coesite (SiO2), -1.6% strain applied along the [001] axis
functional: MGGAC
remark: doubtful: a label or description may not fit the structure that was computed
calculated lowest direct bandgap: 7.205 eV
experiment: unstrained SiO2 (P42/mnm): optical gap = 8.75 eV (single crystal, 290 K, optical absorption threshold)